Computed values

Crystal  Symmetry  System  Method  Remark  Result  experiment
tetragonal CsSnI2Br  P4/mmm, tetragonal  +0.8% equibiaxial strain in (001)  revPBE  -  V/N 49.9 Å³ per atom  -
Al3Ga5O12  P1  -  GGA-PBE  -  density 5.533 g/cm³; mean nearest-neighbor separation 1.923 Å; unit-cell parameter a 4.984 Å; lattice parameter b 5.105 Å; c-axis lattice parameter 7.331 Å; mean distance between the Ga site and its first-shell neighbors 2.061 Å  -
tetragonal SiIn  I-4m2, tetragonal  -  r2SCAN+D3(BJ)  doubtful: it includes the strain energy of another functional's geometry  formation energy per atom 0.44 eV/atom  -
WMo  R-3m  at 9 GPa  SevenNet-l3i5 (machine-learned potential)  doubtful: it relaxed to a cell whose proportions differ from the given one's by over 8%  V/N 15.8 Å³ per atom  -
orthorhombic LuGaSn  Imma, orthorhombic  at p = 1.5 GPa  PBE+D3(BJ)  -  DOS within ~0.2 eV of EF 0.475 states/eV per atom  -
NbOBrI  -  2D slab, -0.75% equibiaxial in-plane strain  PBE0@PBE  -  electron affinity 3.97 eV  -
WMo3Te8  Pmm2  -2% biaxial strain in the (010) plane  rev-vdW-DF2  -  unit-cell parameter a 3.475 Å; lattice parameter b 14.31 Å; c-axis lattice parameter 6.018 Å; density 8.281 g/cm³; mean nearest-neighbor separation 2.722 Å; shortest center-to-vertex distance in the Te coordination polyhedron 2.721 Å  -
TiSiC2  R3m  -  B3LYP  -  calculated band gap 2.52 eV  -
SnSe2  -  sheet, -1.5% biaxial strain in its plane  GGA-PBE  -  valence band maximum below the vacuum level 5.90 eV  -
orthorhombic magnesium silicon nitride  Pna21, orthorhombic  under uniaxial strain of +1% in the [100] direction  GGA-PBEsol  -  calculated Eg^dir 4.434 eV  MgSiN2 (Pna21): smallest direct gap = 6.35 eV (film, optical transmittance)
cubic titanium(IV) oxide  Fd-3m, cubic  -  GGA-PBEsol  -  formation energy per atom -3.04 eV/atom  TiO2 (phase not stated): formation enthalpy = -944.7 kJ/mol (298 K)
half-Heusler LuNiBi  -  -1.5% equibiaxial strain in (001)  GGA-PBEsol  -  V/N 20.4 Å³ per atom  -
HfZrS4  -  2D slab, -1.5% equibiaxial in-plane strain  r²SCAN  -  electron affinity 5.25 eV  -
cubic perovskite calcium hafnium oxide  -  at p = 3 GPa  GGA-PBEsol  -  CBM effective mass 0.49 m₀  -
tetragonal Sr2HfZrO6  I4/m, tetragonal  -0.8% equibiaxial strain in (001)  GGA-PBEsol  -  V/N 13.4 Å³ per atom  -
monoclinic ScInN2  C2/m, monoclinic  -  PET-MAD-S 1.6 (machine-learned potential)  -  Hill-averaged shear modulus GH 118.5 GPa; aggregate Young's modulus Y (VRH) 295.1 GPa  -
AlPS4  I222  -  PBE+D3(BJ)  -  formation energy per atom -0.65 eV/atom  -
SnO  -  sheet, -0.8% biaxial strain in its plane  GGA-PBEsol  doubtful  longest Sn bond length in the first coordination shell 2.164 Å  -
aluminium antimonide  -  -  GGA-PBEsol  without LO-TO splitting  maximum zone-center phonon frequency (no LO-TO splitting) 318 1/cm  highest zone-centre phonon = 319 cm⁻¹ (infrared reststrahlen reflectivity)
tetragonal YInN2  P4/mmm, tetragonal  -  r²SCAN  doubtful  DOS within ~0.4 eV of EF 0.025 states/eV per atom  -
Sc4InN5  R-3m  -0.5% uniaxial strain along [11-20]  LDA  doubtful: the gap is so narrow that the bands may be inverted  hole eff. mass (directional harmonic avg.) 0.377 m₀  -
cubic SbNa3  Fm-3m  -  SCAN  -  calculated Eg^dir 1.012 eV  SbNa3 (hexagonal, Na3As type, P63/mmc): band gap = 1.1 eV (n-type)
Nb6AsP5  Imm2  -  GGA-PBEsol  -  unit-cell parameter a 3.344 Å; lattice parameter b 9.999 Å; c-axis lattice parameter 11.34 Å; density 6.895 g/cm³; mean nearest-neighbor separation 2.517 Å; shortest center-to-vertex distance in the Nb coordination polyhedron 2.482 Å  -
tetragonal Ga3N2As  I-4m2, tetragonal  -  GGA-PBEsol  -  V/N 14.5 Å³ per atom  -